{"formula": "wolframite-type scandium tantalate", "case": "(010) slab, 5.7 Å film", "xc": "r2SCAN meta-GGA", "electron affinity χ [eV]": 2.95}
{"formula": "InGaSe2", "sg": "P-3m1", "xc": "PET-OMat-S+D3(BJ) (machine-learned potential)", "arithmetic mean of the Voigt and Reuss shear moduli [GPa]": 15.59, "Young's modulus (Voigt–Reuss–Hill average) [GPa]": 39.80, "C11 [GPa]": 72.03, "C12 [GPa]": 24.16, "C13 [GPa]": 11.76, "C33 [GPa]": 41.38}
{"formula": "WMo", "sg": "Cmmm", "case": "(100) slab, 7.9 Å film", "xc": "GGA-PBEsol", "DOS within ~0.2 eV of EF [states/eV per atom]": 1.337}
{"formula": "Pb2NbTiO6", "sg": "Pmm2", "xc": "GGA-PBE", "DOS within ~0.4 eV of EF [states/eV per atom]": 0.245}
{"formula": "Sn3Se5S", "sg": "R3", "case": "sheet, 1 layer", "xc": "PBE+D3(BJ)", "remark": "doubtful", "electron affinity χ [eV]": 5.21}
{"formula": "IrCuAl4", "sg": "I422", "case": "neutral Ir vacancy (VIr), 24-atom cell, from the pure elements", "xc": "GGA-PBE", "formation energy E_f [eV]": 2.66}
{"formula": "MoWO6", "sg": "P4mm", "xc": "GGA-PBE", "cell parameter a [Å]": 5.331, "c lattice constant [Å]": 4.066}
{"formula": "Cu5AuSn2", "sg": "Amm2", "xc": "r2SCAN meta-GGA", "ΔEf [eV atom⁻¹]": 0.03}
{"formula": "SiSn", "sg": "Imm2", "case": "(100) slab, 4.2 Å film, hydrogen-capped", "xc": "r2SCAN meta-GGA", "valence band maximum below the vacuum level [eV]": 5.07}
{"formula": "Ba3TaTi2O9", "sg": "P-3m1", "case": "neutral O vacancy (next to 1 Ta and 1 Ti), 30-atom cell", "xc": "GGA-PBE", "mean outward displacement of first-shell atoms from the defect site [Å]": 0.120, "largest host-atom relaxation distance [Å]": 0.131}
{"formula": "Ga2AlAsSb2", "sg": "P3m1", "case": "(11-20) slab, 6.5 Å film", "xc": "vdW-DF-cx", "valence band maximum below the vacuum level [eV]": 4.95}
{"formula": "Ge2SSe", "sg": "Pmc2_1", "case": "2D sheet, 1 layer", "xc": "r2SCAN meta-GGA", "remark": "doubtful: it includes the strain energy of another functional's geometry", "cleavage energy [J/m^2]": 0.24}
{"formula": "wurtzite AlAs", "sg": "P63mc", "lab value": "AlAs (F-43m): band gap = 2.2 eV (0 K)", "xc": "r2SCAN0", "calculated largest energy gap near the Fermi level [eV]": 3.419, "calculated ε(lowest unoccupied) − ε(highest occupied) [eV]": 3.419}
{"formula": "γ-stannous fluoride", "case": "(001) slab, 12.4 Å film", "xc": "GGA-PBEsol", "electron affinity χ [eV]": 2.23}
{"formula": "Nb3VSe8", "sg": "P3m1", "case": "neutral Nb vacancy (site 1 of 3), 36-atom cell", "xc": "PBE+D3(BJ)", "mean outward displacement of first-shell atoms from the defect site [Å]": -0.075, "largest host-atom relaxation distance [Å]": 0.108}
{"formula": "Ba2LaTaO6", "sg": "R-3", "case": "Hf substituting for Ta, 1 in 4", "xc": "r2SCAN meta-GGA", "remark": "doubtful", "net spin magnetic moment per cell [μ_B]": 0.000, "maximum local spin moment [μ_B]": 0.000}
{"formula": "ZrTiN2", "sg": "P4/mmm", "case": "O dopant on a N site (ON) (next to 4 Ti and 2 Zr), 12.5% O", "xc": "GGA-PBE", "DOS within ~0.4 eV of EF [states/eV per atom]": 0.379}
{"formula": "GST", "sg": "Cm", "case": "(010) slab, 9.2 Å film", "xc": "PET-OMat-S (machine-learned potential)", "E_surf [J/m^2]": 0.14}
{"formula": "CaF2-type cobalt disilicide", "case": "neutral Si-on-Co antisite defect (SiCo), 24-atom cell, Si-rich", "xc": "GGA-PBEsol", "formation energy E_f [eV]": 0.60}
{"formula": "Pt2GeSi", "sg": "Pmc2_1", "xc": "GGA-PBEsol", "DOS within ~0.4 eV of EF [states/eV per atom]": 0.266}
{"formula": "boron nitride", "sg": "P-6m2", "case": "2D sheet, 1 layer", "lab value": "BN (P-6m2): optical gap = 6.1 eV (film, 1 layer, 10 K, deep-UV reflectance and photoluminescence)", "xc": "HSE06 hybrid DFT", "calculated band-gap energy [eV]": 5.63}
{"formula": "Fe2TeO6", "sg": "P42/mnm", "case": "(001) surface, 17.9 Å film", "xc": "GGA-PBE", "remark": "not the ground state", "maximum local spin moment [μ_B]": 3.711}
{"formula": "Ge3Si", "sg": "C2/m", "case": "P dopant on a Si site (PSi), under +1% of biaxial strain in the (11-20) plane, 1 in 8", "xc": "SevenNet-l3i5 (machine-learned potential)", "substitution energy E_sub [eV]": 0.06}
{"formula": "GeTiO3", "sg": "R-3", "case": "2D sheet, 2 layers", "xc": "HSE06 hybrid DFT", "remark": "doubtful: the cells may differ in a second way, such as a distortion that only some of them made, so their differences needn't come from the stated change", "calculated band-gap energy [eV]": 2.07}